| compound | symmetry | case | expt. | method | remark | result |
|---|---|---|---|---|---|---|
| La2O2Se | P-3m1 | neutral Se vacancy, 30-atom cell | - | HSEsol | - | theoretical widest gap near the Fermi level 2.357 eV; theoretical gap between filled and empty levels 0.576 eV |
| CdMg3O4 | Pm | neutral O vacancy (site 3 of 4), 32-atom cell | - | HSE06@PBE | - | theoretical widest gap near the Fermi level 2.647 eV; theoretical gap between filled and empty levels 2.647 eV |
| InGa₂AlS₆ | R3 | - | - | HSE06@PBE | - | theoretical widest gap near the Fermi level 2.168 eV; theoretical gap between filled and empty levels 2.168 eV |
| SrSiO3 | Pm-3m | - | - | hybrid DFT (HSE06) | - | theoretical widest gap near the Fermi level 4.635 eV; theoretical gap between filled and empty levels 4.635 eV |
| Ge3Si3N8 | Pm | neutral O interstitial, 28-atom cell | - | HSEsol | - | theoretical widest gap near the Fermi level 4.449 eV; theoretical gap between filled and empty levels 4.449 eV |
| ordered Mg₀.₅Zn₀.₅O | P3m1 | copper-for-zinc substitution (site 1 of 2), 12.5% Cu | Mg0.5Zn0.5O (alloy): band gap = 4.5 eV (film) | DFT (PBEsol) | - | theoretical widest gap near the Fermi level 0.808 eV; theoretical gap between filled and empty levels 0.000 eV |
| Ba2F2BrCl | P4mm | - | - | DFT (PBEsol) | - | theoretical widest gap near the Fermi level 4.933 eV; theoretical gap between filled and empty levels 4.933 eV |
| GeSi₅ | P2/m | neutral silicon on the germanium site, 24-atom cell | - | PBE0@PBE | - | theoretical widest gap near the Fermi level 1.769 eV; theoretical gap between filled and empty levels 1.769 eV |
| melilite-type Ba₂ZnGe₂O₇ | - | neutral interstitial germanium, 24-atom cell | - | mBJ | - | theoretical widest gap near the Fermi level 3.207 eV; theoretical gap between filled and empty levels 3.207 eV |
| Cd2Sn2AsP3 | C2 | Se substituting for P (site 1 of 2), 16.7% Se | - | DFT (r2SCAN) | - | theoretical widest gap near the Fermi level 0.320 eV; theoretical gap between filled and empty levels 0.000 eV |
| ordered Mo₀.₇₅W₀.₂₅S₂ | Imm2 | neutral interstitial molybdenum, 24-atom cell | - | DFT-LDA | doubtful: the cells may differ in a second way, such as a distortion that only some of them made, so their differences needn't come from the stated change | theoretical widest gap near the Fermi level 0.265 eV; theoretical gap between filled and empty levels 0.000 eV |
| ordered Sb₂S₁.₅Te₁.₅ | - | ultrathin sheet | - | r2SCAN+D3(BJ) | - | theoretical widest gap near the Fermi level 0.769 eV; theoretical gap between filled and empty levels 0.769 eV |
| ZnSnO₃ | C2/m | nitrogen-for-oxygen substitution (next to 2 Sn and 1 Zn), 8.33% N | undoped ZnSnO3 (R-3): band gap = 3.7 eV (powder, optical absorption) | HSE06@PBE | - | theoretical widest gap near the Fermi level 2.287 eV; theoretical gap between filled and empty levels 2.287 eV; net spin moment of the cell 1 μB; largest spin moment on one atom 0.284 μB |
| ordered Si₀.₅Ge₀.₅O₂ | P1 | neutral missing silicon atom (site 2 of 2), 24-atom cell | - | DFT (PBE) | - | theoretical widest gap near the Fermi level 2.070 eV; theoretical gap between filled and empty levels 1.075 eV |
| Hf₂TiS₆ | C2/m | iodine-for-sulfur substitution (next to 2 Hf and 1 Ti), 1 in 18 | - | DFT (PBE) | - | theoretical widest gap near the Fermi level 0.649 eV; theoretical gap between filled and empty levels 0.000 eV |
| In₂GaAlO₆ | P-6m2 | - | - | AM05 | - | theoretical widest gap near the Fermi level 1.924 eV; theoretical gap between filled and empty levels 1.924 eV |
| W2Mo2Se7Te | Pm | neutral Te-on-Se antisite (site 6 of 7), 24-atom cell | - | PBE+D3(BJ) | - | theoretical widest gap near the Fermi level 0.684 eV; theoretical gap between filled and empty levels 0.684 eV |
| ordered ZrS₁.₅Se₀.₅ | P-3m1 | - | - | PBE0@PBE | - | theoretical widest gap near the Fermi level 1.928 eV; theoretical gap between filled and empty levels 1.928 eV |
| Se | P3₁21 | neutral interstitial lithium atom, 27-atom cell | undoped Se (P3121): band gap = 1.8 eV (298 K) | DFT (r2SCAN) | - | theoretical widest gap near the Fermi level 0.535 eV; theoretical gap between filled and empty levels 0.000 eV |
| Cs₂PtC₂ | P-3m1 | - | - | LAK | - | theoretical widest gap near the Fermi level 1.386 eV; theoretical gap between filled and empty levels 1.386 eV |
| yellow TlI | - | bromine-for-iodine substitution, 1 in 12 | undoped TlI (Cmcm): band gap = 2.8 eV | DFT (r2SCAN) | - | theoretical widest gap near the Fermi level 2.506 eV; theoretical gap between filled and empty levels 2.506 eV |
| ordered In₀.₅Ga₀.₅N | R3m | neutral missing nitrogen atom (next to 3 Ga and 1 In), 28-atom cell | In0.5Ga0.5N (alloy, wurtzite, P63mc): band gap = 1.75 eV (film, 295 K, optical absorption) | DFT (PBEsol) | - | theoretical widest gap near the Fermi level 1.411 eV; theoretical gap between filled and empty levels 0.000 eV |
| quartz-type GeO₂ | - | - | band gap = 6.6 eV (hexagonal, quartz type) | HSE06@PBE | - | theoretical widest gap near the Fermi level 5.297 eV; theoretical gap between filled and empty levels 5.297 eV |
| tetragonal SrHfO3 | I4/mcm | Pb substituting for Sr, 1 in 8 | undoped SrHfO3 (cubic perovskite, Pm-3m): band gap = 6.1 eV | RPBE | - | theoretical widest gap near the Fermi level 4.030 eV; theoretical gap between filled and empty levels 4.030 eV |
| MgZnAl₄O₈ | F-43m | neutral interstitial lithium atom, 28-atom cell | - | DFT (PBE) | - | theoretical widest gap near the Fermi level 4.361 eV; theoretical gap between filled and empty levels 0.000 eV |
| MoSSe | Cm | - | MoSSe (P3m1): optical gap = 1.68 eV (film, 1 layer, photoluminescence) | HSE03 | - | theoretical widest gap near the Fermi level 1.039 eV; theoretical gap between filled and empty levels 1.039 eV |
| BaSrTi₂O₆ | R3m | neutral missing titanium atom (site 1 of 2), 30-atom cell | Ba0.5Sr0.5TiO3 (alloy, Pm-3m): optical gap = 3.96 eV (film) | DFT (PBEsol) | - | theoretical widest gap near the Fermi level 1.190 eV; theoretical gap between filled and empty levels 0.000 eV |
| ordered Cd₀.₄Zn₀.₆S | Cm | - | - | DFT (PBE) | - | theoretical widest gap near the Fermi level 1.457 eV; theoretical gap between filled and empty levels 1.457 eV |
| MgCdHgZnTe₄ | I-4 | neutral zinc on the magnesium site, 32-atom cell | - | hybrid DFT (HSE06) | - | theoretical widest gap near the Fermi level 1.632 eV; theoretical gap between filled and empty levels 1.632 eV |
| Al2PAs | R3m | - | - | DFT (PBE) | - | theoretical widest gap near the Fermi level 1.389 eV; theoretical gap between filled and empty levels 1.389 eV |
| Pb₃S₂Se | P-1 | neutral selenium on the lead site (next to 5 S and 1 Se), 36-atom cell | - | DFT (r2SCAN) | doubtful: the moment doesn't fit the electron count, so bands are partly filled on this k-mesh | theoretical widest gap near the Fermi level 0.475 eV; theoretical gap between filled and empty levels 0.000 eV |
| ordered W₀.₇₅Mo₀.₂₅S₂ | Pmm2 | bromine-for-sulfur substitution (site 1 of 4), 1 in 16 | W0.75Mo0.25S2 (alloy, P63/mmc): optical gap = 1.9 eV (1 layer, reflectance contrast at room temperature) | PBE+D3(BJ) | - | theoretical widest gap near the Fermi level 0.565 eV; theoretical gap between filled and empty levels 0.000 eV |